formula	symmetry	case	theory	remark	result	expt.
1T-titanium ditelluride	-	-	BEEF-vdW	-	DOS near E_F (about ±0.4 eV) 0.548 states/eV per atom	-
cubic AuZnGe(110) surface	No. 216	10.7 Å film	optB88-vdW	-	DOS near E_F (about ±0.2 eV) 0.273 states/eV per atom	-
tetragonal CdZn2SSe2(100) surface	No. 119	4.0 Å film	PET-MAD-S 1.6+D3(BJ) (machine-learned potential)	-	surface energy σ 0.48 J m⁻²	-
tetragonal SrAg5In(100) surface	No. 119	10.8 Å film	HSEsol	-	calculated bandgap energy 0.00 eV	-
tetragonal Hf3Co2Cu	No. 123	-	DFT (PBEsol)	-	B_0 165 GPa	-
orthorhombic SrMn2Ge2	No. 69	-	hybrid DFT (HSE06)	-	calculated bandgap energy 0.00 eV	-
monoclinic LuVO4 (lutetium orthovanadate)	No. 15	Au(Lu) center, 1 in 4	r2SCAN+D3(BJ)-ATM	-	calculated width of the largest electronic gap close to E_F 1.277 eV; calculated HOMO-LUMO energy gap ΔE_HL 1.277 eV	LuVO4 (I41/amd): optical gap = 3.76 eV (at an unstated temperature, by optical absorption, on a single crystal)
hexagonal Ni3In	No. 194	Ag(In) center, 1 in 6	DFT (r2SCAN)	-	substitutional energy 1.44 eV	-
tetragonal Li2PtF6 (lithium hexafluoroplatinate(IV))	No. 136	(100)-oriented surface, 7.0 Å film	DFT (PBEsol)	-	workfunction 8.03 eV	-
rhombohedral LiOsF6	No. 148	Cl(F) center, 16.7% Cl	DFT (LDA)	-	cell spin magnetic moment 3 Bohr magnetons; maximum local spin moment 1.952 Bohr magnetons	-
BaSrCu2Si2	P-3m1	-	DFT (PBEsol)	-	stiffness matrix element C33 89.79 GPa; stiffness matrix element C44 29.35 GPa; Poisson's ratio (Voigt–Reuss–Hill average) 0.305; longitudinal sound speed in the polycrystalline material 4.396 km s⁻¹; S-wave velocity of the polycrystalline material 2.329 km s⁻¹; Θ_D (elastic) 272.4 K	-
monoclinic ordered Bi2Se0.5Te2.5	No. 12	-	SevenNet-0 (machine-learned potential)	-	formation energy per atom -0.26 eV per atom	-
monoclinic Cs2PbBr4(100) surface	No. 12	18.7 Å film	HISS+SOC	-	electron affinity χ 2.69 eV	-
tetragonal YCoSb2(100) surface	No. 129	8.5 Å film	PBEsol+SOC	-	workfunction 4.00 eV	-
rhombohedral CsRb2YI6	No. 146	Te(I) center (site 1 of 2), 1 in 18	DFT (r2SCAN)	-	substitutional energy 2.28 eV	-
monoclinic ordered HfSe1.5Te0.5	No. 12	Sb(Te) center, 1 in 4	rVV10	doubtful: it relaxed to a cell whose proportions differ from the given one's by over 8%	DOS near E_F (about ±0.4 eV) 0.227 states/eV per atom	-
monoclinic Sn3O4 (tritin tetroxide)	No. 14	Co(Sn) center (6-fold site), 1 in 12	PBE0-1/3	doubtful: the moment doesn't fit the electron count, so bands are partly filled on this k-mesh	calculated width of the largest electronic gap close to E_F 1.447 eV; calculated HOMO-LUMO energy gap ΔE_HL 0.000 eV; cell spin magnetic moment 1.5 Bohr magnetons; maximum local spin moment 2.134 Bohr magnetons	Sn3O4 (P21/c): band gap = 2.61 eV (nanostructure, diffuse reflectance)
tetragonal MoRu3Si2	No. 123	Pt(Ru) center (13-fold site), 1 in 12	DFT (r2SCAN)	-	lattice parameter a 2.861 Å; c 9.638 Å; doped-site bond distance d_avg, averaged over the 13 nearest neighbours 2.754 Å; change in average atomic volume 0.700 %	-
Fr2PdSe2	Immm	As substituting for Se, 1 in 14	r2SCAN+D3(BJ)-ATM	-	cell spin magnetic moment 1 Bohr magnetons; maximum local spin moment 0.314 Bohr magnetons	-
La2Pd2Bi	P4/mbm	neutral La vacancy, 30-atom cell	DFT (PBEsol)	-	DOS near E_F (about ±0.4 eV) 0.599 states/eV per atom	-
orthorhombic Zr3AlSe	No. 63	-	DFT (r2SCAN)	-	Θ_D (elastic) 367.7 K	-
tetragonal Sc6C2Bi3(101) surface	No. 139	8.7 Å film	hybrid DFT (HSE06)	-	workfunction 3.05 eV	-
tetragonal BaRuP(100) surface	No. 129	8.1 Å film	DFT (PBEsol)	-	DOS near E_F (about ±0.2 eV) 0.686 states/eV per atom	-
trigonal VHfNbC3	No. 156	neutral v(Hf) center, 24-atom cell	DFT (r2SCAN)	-	mean outward NN displacement Δr around the defect 0.040 Å; maximum host-atom displacement 0.162 Å	-
monoclinic KAlTe2	No. 15	-	DFT (r2SCAN)	-	average distance d_avg from K to the 8 nearest atoms 3.797 Å	-
monoclinic PtSeTe(010) surface	No. 12	9.9 Å film	hybrid DFT (HSE06)	-	workfunction 5.17 eV	-
triclinic TaMo3S4Se4	No. 1	P(Se) center (site 3 of 4), 1 in 8	r2SCAN+D3(BJ)	-	lattice parameter a 3.282 Å; lattice parameter b 5.682 Å; c 12.91 Å; doped-site bond distance d_avg, averaged over the 3 nearest neighbours 2.405 Å; change in average atomic volume -1.210 %	-
hexagonal HfSiC2	No. 186	B(Si) center (site 2 of 2), 1 in 12	hybrid DFT (HSE06)	-	calculated width of the largest electronic gap close to E_F 1.274 eV; calculated HOMO-LUMO energy gap ΔE_HL 1.274 eV; cell spin magnetic moment 1 Bohr magnetons; maximum local spin moment 0.320 Bohr magnetons	-
rhombohedral FrNbF6	No. 148	-	PET-MAD-S 1.6 (machine-learned potential)	without LO-TO splitting	maximum zone-center phonon frequency (no LO-TO splitting) 630 cm^-1	-
trigonal Nb3Fe7CoAl	No. 156	neutral Co(Fe) center (next to 6 Fe), 36-atom cell	DFT (PBEsol)	not the ground state	DOS near E_F (about ±0.4 eV) 1.171 states/eV per atom; spin polarization ratio near the Fermi energy 0.52 %; cell spin magnetic moment 18.54 Bohr magnetons; maximum local spin moment 1.273 Bohr magnetons	-
RhSn2	-	(101) slab, about 11 Å thick, with Ge for the outermost Sn	hybrid DFT (HSE06)	-	calculated bandgap energy 0.00 eV	-
TaIr2	-	(010) film, about 12 Å thick, with Au for the outermost Ir	vdW-DF2	-	DOS near E_F (about ±0.2 eV) 0.622 states/eV per atom	-